DFT results

Calculations on monoclinic VSeBr in P2₁/m (at 6 GPa) with r²SCAN+D3(BJ)+SOC yield a largest atomic spin magnetic moment of 1.992 μB and a maximum absolute m_orb over all atomic sites of 0.015 μB.
With MACE-MPA-0 (machine-learned potential), we obtain for rhombohedral LuSbO₃ in R3m a mean atomic volume of 17 Å³/atom.
Calculations on Ca₃PCl₃ perovskite with r²SCAN yield a ΔH_f of -2.3 eV per atom.
Calculations on beta-arsenic tritelluride (-0.8% biaxial strain in the (0001) plane) with r²SCAN+D3(BJ) yield a lattice strain perpendicular to the (0001) planes of 0.940 %.
With MGGAC, we obtain for monoclinic Mg₄S₂SeTe in Cm (remark: doubtful) a hole effective mass (harmonic mean over directions) of 0.719 mₑ.
In experiments on unstrained GaP (F-43m), the volume is 20.24 Å³/atom (diffraction). Calculations on wurtzite gallium(III) phosphide (-1.5% biaxial strain in the (10-10) plane) with r²SCAN yield a mean atomic volume of 20 Å³/atom.
In the lab, SrCO3 (Pnma) shows a highest zone-centre phonon of 1546 cm⁻¹ (298 K, Raman spectroscopy). Calculations on rhombohedral strontium carbonate in R3m with GGA-PBEsol (remark: without LO-TO splitting) yield a top zone-centre optical mode of 1425 cm-1.
Calculations on WPtMo2S8 in P-6m2 with vdW-DF-cx yield a mean atomic volume of 18 Å³/atom.
With optPBE-vdW, we obtain for Ca2In2Se5 in P-3m1 a ΔH_f of -1.2 eV per atom.
Experiment gives SiP (Cmc21) a band gap of 1.71 eV. With sX-LDA, we obtain for rhombohedral silicon phosphide in R-3m a calculated VBM–CBM gap of 0.7 eV.
Calculations on Al2In2NP3 in Cm with PBE0 yield a mean atomic volume of 20 Å³/atom.
With PET-OMat-S (machine-learned potential), we obtain for monoclinic Ge₂BiGaSe₅ in Cm (on the lattice of Ge2BiSbSe5) a frequency of the lowest Γ-point optical mode (negative values denote imaginary frequencies) of -128.8 cm-1.
Calculations on CuAu-type copper indium sulfide (+1.5% biaxial strain in the (110) plane) with HSE yield a frequency of the lowest Γ-point optical mode (negative values denote imaginary frequencies) of 68.57 cm-1.
Calculations on trigonal cesium sodium molybdenum chloride CsNaMoCl₆ in P312 (-1.2% biaxial strain in the (0001) plane) with GGA-PBEsol yield a mean atomic volume of 33 Å³/atom.
With GGA-PBEsol, we obtain for orthorhombic indium gallium aluminum arsenide InGaAl₃As₅ in Imm2 (remark: doubtful) a mean electronic dielectric constant ε_∞ of 11.54 and a mean long-wavelength refractive index of 3.397.
With r²SCAN, we obtain for tetragonal Ba₃Tl₂O₅Se in P4/mmm a mean atomic volume of 20 Å³/atom.
Calculations on cubic ferroferric oxide with r²SCAN+rVV10 yield a N(E) within ~0.4 eV of E_F of 0.467 states/eV per atom and an electron spin polarization in an energy window around E_F of -99.85 %.
With GGA-PBEsol, we obtain for monoclinic calcium magnesium selenide CaMg₅Se₆ in C2/m (-0.5% biaxial strain in the (100) plane) an E_strain of 0.419 meV/atom and a mean in-plane stress σ_∥ (positive = tensile) of -0.641 GPa.
With GGA-PBEsol, we obtain for rhombohedral In₄AlAs₄Sb in R3m (remark: without LO-TO splitting) a top zone-centre optical mode of 347 cm-1.
With HSE, we obtain for monoclinic rubidium sodium indium iodide Rb₂NaInI₄ in P2/m a mean atomic volume of 45 Å³/atom.
Calculations on C40 vanadium disilicide (+2% biaxial strain in the (11-20) plane) with HSE (remark: without LO-TO splitting) yield a top zone-centre optical mode of 420 cm-1.
Calculations on trigonal thallium cadmium rhodium chloride TlCdRhCl₆ in P312 (-1% biaxial strain in the (10-10) plane) with SCAN+rVV10 yield a mean atomic volume of 27 Å³/atom.
With r²SCAN+rVV10, we obtain for Ti2VMoN2 in Imm2 a mean atomic volume of 12 Å³/atom.
Calculations on orthorhombic Li₄AgNI₂ in Immm with r²SCAN yield a mean atomic volume of 21 Å³/atom.